Crystal, Space group, Case, Theory, Remark, Result, lab value
La3YS4, No. 65, -, DFT-PBEsol, -, θD from elastic constants 322.9 K, -
ScSBr, No. 12, -, DD-PBE0, -, calculated energy gap 3.92 eV, -
Sc3Pt2Al, No. 71, -, DFT-HSE06, -, calculated energy gap 0.00 eV, -
Sr2H3F, No. 224, -, DFT-PBEsol, -, εs 8.9, -
Ni6InSb, P-6m2, -, DFT-PBEsol, -, B0 188 GPa, -
Ti2Sn3S7Se3, No. 156, -, PET-OMAD-S+D3(BJ) (machine-learned potential), -, shear modulus (VRH average) 29.42 GPa; VRH Young's modulus 73.15 GPa; elastic tensor component C11 133.4 GPa; elastic tensor component C12 37.81 GPa; elastic tensor component C13 19.48 GPa; elastic tensor component C33 54.12 GPa, -
MgBeZn4Se6, P3m1, -, PBEsol+U, -, directionally averaged hole effective mass (harmonic mean) 0.395 mₑ, -
TiSi2C3, No. 156, pressurized to 5 GPa, DFT-PBEsol, -, minimum optical phonon frequency ω_min at the Γ point (imaginary modes negative) 123.5 1/cm; average lattice thermal conductivity at 300 K 127.5 W m⁻¹ K⁻¹; phonon thermal conductivity perpendicular to the c-axis at 300 K 161.8 W m⁻¹ K⁻¹; κph ∥ c at 300 K 58.87 W m⁻¹ K⁻¹; Tr(κL)/3 at 300 K with zero isotopic mass variance 145.1 W m⁻¹ K⁻¹, -
VMnGa, No. 107, +0.75% [001] uniaxial strain, PET-OMat-S (machine-learned potential), without LO-TO splitting, top zone-centre optical mode 312 1/cm, -
ordered Mg0.5Zn0.5Te, No. 26, +1.2% (100) biaxial strain, r²SCAN+D3(BJ)-ATM, -, average high-frequency dielectric constant 6.173; zero-frequency electronic refractive index (directional average) 2.485, -
Cd3Zn3S5Se, P3m1, -, Stillinger-Weber (force field), without LO-TO splitting, top zone-centre optical mode 445 1/cm, -
ordered Sn0.375Si0.625, No. 160, pressurized to 2 GPa, DFT-PBEsol, without LO-TO splitting, top zone-centre optical mode 468 1/cm, -
Li4CuNCl2, No. 71, -, AM05, -, minimum optical phonon frequency ω_min at the Γ point (imaginary modes negative) 106.7 1/cm, -
TeSeO6, No. 148, +2.4% [0001] uniaxial strain, DFT-r2SCAN, -, total energy per atom referenced to zero strain 4.874 meV/atom; uniaxial stress (tension positive) 6.334 GPa, -
In5AlAs2Sb4, No. 156, -, DFT-r2SCAN, -, formation energy per atom -0.27 eV atom⁻¹, -
MoIr3, P63/mmc, "+2.4% biaxial strain in the (11-20) plane, other dimensions held", PET-MAD-S 1.6 (machine-learned potential), -, total energy per atom referenced to zero strain 33.17 meV/atom; ⟨σ∥⟩ (tension positive) 14.52 GPa, -
BN, F-43m, +0.75% shear strain between [110] and [001], DFT-r2SCAN, without LO-TO splitting, top zone-centre optical mode 1055 1/cm, "unstrained BN (zinc blende (cubic), F-43m): highest zone-centre phonon = 1056 cm⁻¹ (Raman scattering)"
MgCd2Bi2, No. 164, -, MACE-MPA-0 (machine-learned potential), -, formation energy per atom -0.05 eV atom⁻¹, -
Cs2Pb2STe2, No. 12, -, vdW-DF3-opt2, -, directionally averaged hole effective mass (harmonic mean) 1.133 mₑ, -
NbRuSi, No. 129, cell parameters taken from NbCoSi, TPSS, -, N(E) within ~0.2 eV of EF 0.690 states/eV per atom, -
BaNbBiO6, P312, -, DFT-PBEsol, -, minimum optical phonon frequency ω_min at the Γ point (imaginary modes negative) 43.26 1/cm; average high-frequency dielectric constant 4.889; zero-frequency electronic refractive index (directional average) 2.211, -
Eu4AgAs, No. 65, -, DFT (LDA), -, net magnetic moment μ 4.81 μ_B/atom, -
SrSnO3, No. 167, -, DFT-PBEsol, -, εs 28.2, SrSnO3 (Pnma): static permittivity = 12 (ceramic)
Y6In2GaP3, No. 12, -, DFT-HSE06, -, N(E) within ~0.4 eV of EF 0.379 states/eV per atom; shear modulus (VRH average) 38.47 GPa; VRH Young's modulus 96.28 GPa; highest Γ-point phonon frequency of the simulation cell 311.9 1/cm; enthalpy of mixing ΔH_mix from the R-3m end members Y2InP and Y2GaP 9.968 meV/atom; Hill-averaged Poisson ratio 0.252, -